Computed values

| Formula | Symmetry | Case | experimental value | Theory | Remark | Result |
|---|---|---|---|---|---|---|
| cubic MnAgF3 | Pm-3m | at the lattice parameters of AgZnF3 | - | SCAN | - | density of states within about 0.2 eV of the Fermi level 0.180 states/eV per atom; spin polarisation near the Fermi level 73.06 %; largest spin moment on one atom 4.464 μB |
| tetragonal FeMn3Y2Si4 | P-4m2 | - | - | MGGAC | - | density of states within about 0.2 eV of the Fermi level 0.526 states/eV per atom; spin polarisation near the Fermi level -8.65 %; largest spin moment on one atom 2.746 μB |
| tetragonal TaU2 | I4/mmm | - | - | WC | - | density of states within about 0.2 eV of the Fermi level 2.261 states/eV per atom; mean Fermi velocity 2.096 10⁵ m/s |
| tetragonal Zn4Fe3Ru | P4/mmm | at the lattice parameters of RuFe3Al4 | - | hybrid DFT (HSE06) | doubtful: the cell isn't fully relaxed | density of states within about 0.2 eV of the Fermi level 0.370 states/eV per atom; spin polarisation near the Fermi level -28.10 %; largest spin moment on one atom 3.265 μB |
| tetragonal Ir8Fe | I4/mmm | - | - | DFT (r2SCAN) | - | density of states within about 0.2 eV of the Fermi level 0.887 states/eV per atom; spin polarisation near the Fermi level 13.43 %; shear modulus (Hill average) 204.7 GPa; Young's modulus (Hill average) 512.0 GPa; elastic constant C11 641.0 GPa; elastic constant C12 150.5 GPa |
| L10 FeNi | P4/mmm | - | FeNi (alloy, Fm-3m): ordered moment 2.6 μB (for Fe, neutron diffuse scattering) | DFT (r2SCAN) | - | density of states within about 0.2 eV of the Fermi level 0.556 states/eV per atom; mean Fermi velocity 5.450 10⁵ m/s; spin polarisation near the Fermi level -53.53 %; largest spin moment on one atom 2.841 μB |
| hexagonal Ni3RuSi2 | P-6m2 | - | - | DFT (PBEsol) | - | density of states within about 0.2 eV of the Fermi level 0.586 states/eV per atom |
| tetragonal ordered Mg0.5Cd0.5CoTe2 | I-4m2 | - | - | DFT (r2SCAN) | - | density of states within about 0.2 eV of the Fermi level 0.454 states/eV per atom; spin polarisation near the Fermi level 9.08 %; largest spin moment on one atom 1.420 μB |
| Nb8Au | I4/mmm | +2% biaxial strain in the (001) plane | - | DFT (r2SCAN) | - | density of states within about 0.2 eV of the Fermi level 0.856 states/eV per atom; energy relative to the unstrained cell 11.17 meV/atom; mean in-plane stress, positive in tension 4.782 GPa |
| tetragonal Ni4W | I4/m | -1.5% (110) biaxial strain | - | OFR2 | - | density of states within about 0.2 eV of the Fermi level 0.889 states/eV per atom |
| orthorhombic Ir2Nb3Zr3 | Pmm2 | - | - | DFT (LDA) | - | density of states within about 0.2 eV of the Fermi level 0.854 states/eV per atom |
| cubic Ni7W | Fm-3m | uniaxial strain ∥ [111]: +0.8% | - | LDA (VWN) | - | density of states within about 0.2 eV of the Fermi level 1.144 states/eV per atom |
| tetragonal Al3Co4Si | P4/mmm | - | - | DFT (r2SCAN) | - | density of states within about 0.2 eV of the Fermi level 0.306 states/eV per atom; spin polarisation near the Fermi level 56.70 %; shear modulus (Hill average) 120.9 GPa; Young's modulus (Hill average) 302.0 GPa; elastic constant C11 323.7 GPa; elastic constant C12 139.1 GPa |
| tetragonal Ni3Pt4Pd | I4/mmm | - | - | DFT (r2SCAN) | - | density of states within about 0.2 eV of the Fermi level 0.861 states/eV per atom; spin polarisation near the Fermi level -55.77 %; largest spin moment on one atom 0.994 μB |
| tetragonal WTa2Ge2 | P4/mbm | - | - | hybrid DFT (HSE06) | - | density of states within about 0.2 eV of the Fermi level 0.402 states/eV per atom |
| trigonal CoMgK2H6 | P-3m1 | - | - | GAM | - | density of states within about 0.2 eV of the Fermi level 0.334 states/eV per atom |
| Pt2Si | Fm-3m | - | - | DFT (r2SCAN) | - | density of states within about 0.2 eV of the Fermi level 0.562 states/eV per atom; mean Fermi velocity 5.289 10⁵ m/s |
| tetragonal GaFe4Ti3 | P4/mmm | +1.5% (001) biaxial strain | - | DFT (r2SCAN) | doubtful | density of states within about 0.2 eV of the Fermi level 0.462 states/eV per atom |
| orthorhombic Ag5Cu | Cmmm | +3% (001) biaxial strain | - | MS0 | doubtful: the k-mesh, or the interpolation on it, may be too coarse | density of states within about 0.2 eV of the Fermi level 0.264 states/eV per atom |
| Ti2CoSb | P21/m | on the lattice of Zr2CoSb | - | HISS | - | density of states within about 0.2 eV of the Fermi level 0.380 states/eV per atom |
| orthorhombic Nb2TaN3 | Immm | - | - | DFT (PBEsol) | - | density of states within about 0.2 eV of the Fermi level 0.443 states/eV per atom |
| Nb3Au5 | P4/mmm | - | - | DFT (LDA) | - | density of states within about 0.2 eV of the Fermi level 0.848 states/eV per atom |
| tetragonal In2ZnGeO6 | P4/mmm | - | - | DFT (LDA) | - | density of states within about 0.2 eV of the Fermi level 0.193 states/eV per atom |
| monoclinic CuSrF6 | C2/m | at the lattice parameters of CaCuF6 | - | MS-PBEl | - | density of states within about 0.2 eV of the Fermi level 0.495 states/eV per atom |
| cubic ErP | Fm-3m | +1.2% (110) biaxial strain | unstrained ErP (Fm-3m): ordered moment 5.7 μB (for Er) | WC | not the ground state; doubtful: the run may have ended in a false, metastable or unconverged electronic or spin state | density of states within about 0.2 eV of the Fermi level 8.418 states/eV per atom; mean Fermi velocity 0.355 10⁵ m/s; spin polarisation near the Fermi level -95.91 %; largest spin moment on one atom 2.672 μB |
| orthorhombic In2NiAg3Au2 | Amm2 | at the lattice parameters of Au2Cu3NiIn2 | - | hybrid DFT (HSE06) | - | density of states within about 0.2 eV of the Fermi level 0.261 states/eV per atom |
| NiCuO6 | R-3 | - | - | DFT (PBEsol) | - | density of states within about 0.2 eV of the Fermi level 0.786 states/eV per atom |
| Sb2Te3 | R-3m | on the lattice of Pt2Te3 | - | DFT (LDA) | doubtful | density of states within about 0.2 eV of the Fermi level 0.384 states/eV per atom |
| orthorhombic PbMgKCs | Amm2 | - | - | DFT (PBEsol) | - | density of states within about 0.2 eV of the Fermi level 0.361 states/eV per atom; shear modulus (Hill average) 5.28 GPa; Young's modulus (Hill average) 13.75 GPa; energy relative to the P21/m structure 10.38 meV/atom; Poisson's ratio (Hill average) 0.302; longitudinal speed of sound in a polycrystal 2.193 km/s |
| orthorhombic CuCo2Ca2 | Immm | - | - | AM05 | - | density of states within about 0.2 eV of the Fermi level 0.942 states/eV per atom; spin polarisation near the Fermi level -46.81 %; largest spin moment on one atom 0.998 μB |
| Mo | - | uniaxial strain ∥ [001]: -1.2% | - | DFT (PBEsol) | - | density of states within about 0.2 eV of the Fermi level 0.617 states/eV per atom; mean Fermi velocity 8.082 10⁵ m/s; energy relative to the unstrained cell 3.446 meV/atom; uniaxial stress, positive in tension -5.436 GPa |
| orthorhombic Ga2ZnCu | Cmcm | - | - | hybrid DFT (HSE06) | - | density of states within about 0.2 eV of the Fermi level 0.251 states/eV per atom |